First-principles data

## In2Al5GaAs8 in #44
SCAN results
conduction-band effective mass: 0.12 m0

## MoAlB MAB phase in Cmcm, (001) surface, 6.2 Å film
WC results
work function: 4.46 eV

## TaMoS4 in Pm, sheet, 1 layer
PET-OMat-S (machine-learned potential) results
remark: doubtful: it includes the strain energy of another functional's geometry
E_f: -0.97 eV/atom

## BN in #187, freestanding sheet, 3-layer slab
r²SCAN results
theoretical band gap E_g: 4.99 eV
experimental value: BN (P-6m2): optical gap = 6.15 eV (nanostructure, 1 layer, 4 K, deep-UV reflectance contrast)

## WSSe in #164
r²SCAN results
theoretical minimum direct energy gap: 1.837 eV
experimental value: WSSe (alloy, P63/mmc): optical gap = 1.77 eV (1 layer, micro-photoluminescence peak)

## ScTaPt2Ga2 in #26, V_Pt (q = 0) center (4-fold site), 24 atoms per supercell
PBEsol results
near-Fermi-level density of states (DOS, window half-width ≈ 0.4 eV): 0.578 states/eV per atom

## beta-MoSi2, Li_i (q = 0) center, 27-atom supercell, Si-rich conditions
LDA results
remark: doubtful: it includes the strain energy of another functional's geometry
E_form: 4.37 eV

## NaBi, (110) film, about 12 Å thick ({100} on the underlying cubic axes), with Cd for the outermost Na
PBEsol results
theoretical band gap E_g: 0.00 eV

## WCr2P3 in P-6m2, (11-20) surface, 4.7 Å film
r²SCAN results
remark: doubtful
specific surface energy: 2.21 J/m^2

## LaBiO2I2 in #99, freestanding sheet, 2-layer slab
PBE+D3(BJ) results
cleaving energy: 0.34 J/m^2

## orthorhombic WTe2, I_Te center (site 1 of 4), 12.5% I doping
PBE+D3(BJ) results
remark: doubtful
relative change in volume per atom: 2.565 %

## PtSeTe in #164, (11-20) facet, slab thickness = 3.9 Å
PBE results
average nearest-neighbour interatomic distance: 2.495 Å
film thickness (nucleus to nucleus): 2.382 Å
separation of the closest pair of atoms: 2.418 Å